Computed values

B6P (R-3m, no. 166) was studied in SCAN, where its vL equals 13.6 km/s, its speed of sound (shear) equals 8.89 km/s and its characteristic Debye temperature Θ equals 1413 K. Experiment gives B6P (R-3m) a Debye temperature of 1160 K (boron carbide type, from elastic constants, sound velocities).
Within evGW0, KIn(TeO3)2 (Pnma, no. 62) (single point on the r2SCAN geometry) is found to have a calculated smallest valence-to-conduction band separation at the same k-point of 5.26 eV.
Within r²SCAN+U, Co3O4 (Fd-3m, no. 227) (remark: the highest of several; with HSE06's ε∞) is found to have an ωLO(q → 0) of 729 cm-1.
Heusler Ni2HfAl (Fm-3m) was studied in BLYP, where its average volume per atom equals 14.7 Å³ per atom.
Within r²SCAN+D3, Nd3Ga3Ge2O10S3 (P-62c, no. 190) is found to have a unit-cell parameter a of 10.020 Å and a unit-cell edge length c of 7.334 Å. As measured, Nd3Ga3Ge2O10S3 (P-62c) has a = 10.016, c = 7.337 Å (hexagonal, single crystal).
Zn2GeO4 (R-3, no. 148) was studied in DFT (LDA), where its formation energy equals -1.82 eV per atom.
Within PBE+D3, LaNi12B6 (Cmc21, no. 36) is found to have a formation energy of -0.41 eV per atom.
K3Nb2AsSe11 (Cc, no. 9) was studied in MS2, where its unit-cell parameter a equals 14.981 Å, its lattice parameter b equals 13.202 Å, its unit-cell edge length c equals 9.973 Å and its β equals 99.53 degrees.
B2 ScAl (Pm-3m, no. 221) was studied in SCAN, where its formation energy equals -0.46 eV per atom.
Within DFT-PBEsol, SeCl4 (C2/c, no. 15) is found to have a formation energy of -0.44 eV per atom. In the lab, SeCl4 (C2/c) shows a formation enthalpy of -183.3 kJ/mol (298 K).
c-Zr3N4 (I-43d, no. 220) (single point on the r2SCAN geometry) was studied in G0W0 from PBE, where its calculated smallest valence-to-conduction band separation at the same k-point equals 1.46 eV. As measured, it has a band gap of 1.6 eV (cubic (c-Zr3N4)).
β-NaBH4 (P42/nmc, no. 137) was studied in BLYP, where its unit-cell parameter a equals 4.436 Å and its unit-cell edge length c equals 5.937 Å. Measurements on it find a = 4.332 Å (low-temperature tetragonal, below 190 K, X-ray diffraction).
Within revPBE, BaCuB2O5 (C2, no. 5) is found to have an ion-clamped dielectric constant of 3.87.
Within r²SCAN+rVV10, trigonal LiNbO3 is found to have a polycrystalline shear modulus G of 70.5 GPa, a Young's modulus of a randomly oriented polycrystal of 177 GPa, an isotropic transverse contraction ratio of 0.258, an elastic modulus C11 of 215 GPa, an elastic modulus C12 of 66.0 GPa and an elastic modulus C13 of 73.9 GPa. When it is measured, the shear modulus is 66.2 GPa (trigonal, single crystal, 293 K, Hill average of single-crystal constants, adiabatic, resonance), the Young's modulus is 170 GPa, the Poisson's ratio is 0.25, the C11 is 203 GPa (single crystal), the C12 is 53 GPa (trigonal, single crystal, 298 K) and the C13 is 75.2 GPa (single crystal, constant electric field).
Within r²SCAN+rVV10, Tl3CuNb2Se12 (P21/c, no. 14) is found to have a unit-cell parameter a of 9.583 Å, a lattice parameter b of 13.257 Å, a unit-cell edge length c of 16.919 Å and a β of 117.73 degrees.
RbAuCl4 (C2/c, no. 15) was studied in vdW-DF2, where its formation energy equals -1.17 eV per atom. In the lab, RbAuCl4 (C2/c) shows a formation enthalpy of -614 kJ/mol (isoperibol solution calorimetry).
Within RPBE, Dy3Ga5O12 (Ia-3d) (remark: of the electrons alone, at long wavelengths) is found to have an index of refraction of 2.04 and a Δn of 0.000.
Within DFT-HSE06, chalcopyrite CuInTe2 (at the r2SCAN+rVV10 geometry) is found to have a calculated bandgap of 1.02 eV. Experimentally, it has a band gap of 0.95 eV (chalcopyrite, 298 K).
Within vdW-DF3-opt2, scheelite LiYF4 is found to have a formation energy of -3.94 eV per atom.
Within DFT-HSE06, Zn2P2S6 (C2/m, no. 12) (at the r2SCAN+rVV10 geometry) is found to have a calculated bandgap of 3.20 eV. In experiments on it, the band gap is 3.5 eV.
perovskite BaSnO3 was studied in optB88-vdW, where its vL equals 6.17 km/s, its speed of sound (shear) equals 3.66 km/s and its characteristic Debye temperature Θ equals 496 K. Experimentally, BaSnO3 (Pm-3m) has a longitudinal speed of sound of 6150 m/s (cubic, single crystal, 298 K, flux-grown), a transverse speed of sound of 3.81 km/s (at 95% of the theoretical density, at room temperature, by ultrasonic pulse-echo, on a sintered polycrystal) and a Debye temperature of 497 K (cubic, single crystal, calorimetric, undoped, flux-grown, specific heat).
CsYHgSe3 (Cmcm, no. 63) was studied in MS2, where its calculated bandgap equals 1.76 eV. Experimentally, it has a band gap of 2.54 eV (orthorhombic, single crystal, (001) face, measured on (001) crystal face).
YGa (Cmcm) was studied in LAK, where its average volume per atom equals 24.8 Å³ per atom. Experimentally, YGa (Cmcm) has a volume of 23.79 Å³/atom (diffraction).
Within B3LYP, LiNbO3-type LiTaO3 (single point on the r2SCAN geometry) is found to have a calculated smallest valence-to-conduction band separation at the same k-point of 5.75 eV. In the lab, it shows a smallest direct gap of 4.9 eV (298 K).